Simulation summary

r²SCAN gives Co1 Pt8 [Immm] an atomic volume of 15.0 A^3/atom.
optB86b-vdW predicts that Bi [Fmmm] has an atomic volume of 32.6 A^3/atom. In the lab, Bi (R-3m) shows a volume of 35.39 Å³/atom (diffraction).
r2SCAN+U gives CoFeSi2O6 [P21/c] an atomic volume of 10.8 A^3/atom.
r²SCAN gives Li2 O8 Pt1 Ti2 Zn1 [P212121] an atomic volume of 10.6 A^3/atom.
rev-vdW-DF2 predicts that B1 Se3 W1 [P-3m1] has an atomic volume of 18.9 A^3/atom.
r2SCAN+rVV10 gives Na2Ti5B12 [R-3m] an atomic volume of 9.9 A^3/atom.
r²SCAN gives Al1 Ba1 Nd1 Se5 Sr1 [Fmmm] an atomic volume of 27.3 A^3/atom.
r²SCAN gives C1 La2 N4 Th3 [R-3m] an atomic volume of 18.2 A^3/atom.
r²SCAN gives In1 Rh2 Ti1 [C2/m] an atomic volume of 15.6 A^3/atom.
r²SCAN gives Al4 Pt1 Rh1 [P4/mmm] an atomic volume of 16.8 A^3/atom.
r²SCAN predicts that C4 Hf1 Zr3 [Pm-3m] has an atomic volume of 12.9 A^3/atom.
r²SCAN gives Al2 Ho5 Os2 Tm3 [F-43m] an atomic volume of 24.6 A^3/atom.
r²SCAN predicts that FePt [I41/amd] has an atomic volume of 14.0 A^3/atom. Measurements on FePt (P4/mmm) find a volume of 13.80 Å³/atom (diffraction).
r²SCAN gives La3 Ni4 Sc1 [Pm] an atomic volume of 20.8 A^3/atom.
r²SCAN predicts that Co2 Ni1 Sb3 [P63/mcm] has an atomic volume of 16.8 A^3/atom.
r2SCAN+rVV10 gives Nb3V2Ge3C [P63/mcm] an atomic volume of 14.2 A^3/atom.
r²SCAN predicts that C6 Ta2 Y2 Zr3 [R-3m] has an atomic volume of 14.2 A^3/atom.
r²SCAN predicts that Cd1 Ir1 O6 Sr2 [P21/c] has an atomic volume of 13.6 A^3/atom.
r²SCAN gives Al3 Cu2 Mg1 P1 S5 [P-4m2] an atomic volume of 19.3 A^3/atom.
r²SCAN gives Cd1 Mg1 P2 Sr1 [P21/c] an atomic volume of 23.5 A^3/atom.
HSEsol gives Cs1 N1 O3 [R3m] an atomic volume of 20.5 A^3/atom. When Cs1 N1 O3 (P31) is measured, the volume is 17.70 Å³/atom (diffraction).
r2SCAN+rVV10 predicts that As11 Nd11 Se10 [C2/m] has an atomic volume of 24.5 A^3/atom.
r2SCAN+rVV10 predicts that Al2 Be1 O6 Si1 [C2] has an atomic volume of 8.5 A^3/atom.
r²SCAN gives Co16 Ni17 Tm15 [F-43m] an atomic volume of 14.5 A^3/atom.